Within PET-OMAD-S (machine-learned potential), In₂AlAs₃ in #156 is found to have a ΔEf of -0.25 eV per atom.
Ge3Se2S4 in P-1 was studied in WC (remark: doubtful: it includes the strain energy of another functional's geometry), where its ΔEf equals -0.31 eV per atom.
Within PET-OMAD-S (machine-learned potential), MoZr₅N₆ in #187 is found to have a ΔEf of -1.65 eV per atom.
Within PET-OMAD-S (machine-learned potential), BaCu2PBr in I4mm is found to have a ΔEf of -0.77 eV per atom.
CaPbSn₂O₆ in #123 was studied in DFT (PBE) (remark: doubtful: it includes the strain energy of another functional's geometry), where its ΔEf equals -1.58 eV per atom.
CoAgAl₂ in #123 was studied in r2SCAN meta-GGA (remark: doubtful: it includes the strain energy of another functional's geometry), where its ΔEf equals -0.31 eV per atom.
As measured, CuTe (Pmmn) has a formation enthalpy of -23.6 kJ/mol, or -0.1223 eV/atom (powder, 298 K, emf). Within r²SCAN+D3(BJ), copper(II) telluride (CuTe) in #225 is found to have a ΔEf of 0.01 eV per atom.
Ca₂SnGeF₈ in #99 was studied in PET-MAD-S 1.6 (machine-learned potential) (remark: doubtful: it includes the strain energy of another functional's geometry), where its ΔEf equals -3.19 eV per atom.
CdMgO2 in P3m1 was studied in MACE-MPA-0+D3(BJ) (machine-learned potential), where its ΔEf equals -1.95 eV per atom.
PdPt₂Ni₃Si₆ in #99 was studied in r2SCAN meta-GGA (remark: doubtful: it includes the strain energy of another functional's geometry), where its ΔEf equals -0.43 eV per atom.
ordered MoSe₀.₅Te₁.₅ in #156 was studied in PET-MAD-S 1.6 (machine-learned potential) (remark: doubtful: it includes the strain energy of another functional's geometry), where its ΔEf equals -0.39 eV per atom.
ordered Sn₀.₂Si₀.₈C in #160 was studied in MACE-MPA-0 (machine-learned potential), where its ΔEf equals 0.02 eV per atom.
In₄TeSe₂S in #8 was studied in DFT (PBEsol), where its ΔEf equals -0.36 eV per atom.
Within MACE-MPA-0 (machine-learned potential), ZrMo₃N₄ in #10 is found to have a ΔEf of -0.56 eV per atom.
Pb₂HfTiO₆ in #99 (initial space group Cm) was studied in r2SCAN meta-GGA (remark: doubtful: it includes the strain energy of another functional's geometry), where its ΔEf equals -2.71 eV per atom.
NiPdSi₂ in #11 was studied in SevenNet-0 (machine-learned potential), where its ΔEf equals -0.53 eV per atom.
Al₄SbN₃ in #8 was studied in DFT (PBEsol), where its ΔEf equals -0.71 eV per atom.
Within DFT (PBEsol), ordered GaAs₀.₂₅Sb₀.₇₅ in #38 is found to have a ΔEf of -0.15 eV per atom.
Within DFT-LDA, Al3B5N8 in C2 (remark: doubtful: it includes the strain energy of another functional's geometry) is found to have a ΔEf of -1.29 eV per atom.
Within SevenNet-l3i5 (machine-learned potential), a free-standing 2D crystal of PdTaNbSe₆ is found to have a ΔEf of -0.69 eV per atom.
HfZrNi₂Al₂ in #189 was studied in revTPSS (remark: doubtful: it includes the strain energy of another functional's geometry), where its ΔEf equals -0.65 eV per atom.
Hf₃VCN₃ in #107 was studied in DFT (PBE) (remark: doubtful), where its ΔEf equals -1.33 eV per atom.
Within r2SCAN meta-GGA, aluminium tantalate (AlTaO₄) in #1 is found to have a ΔEf of -3.09 eV per atom.
PbLa₂TiO₆ in #148 was studied in r2SCAN meta-GGA, where its ΔEf equals -3.10 eV per atom.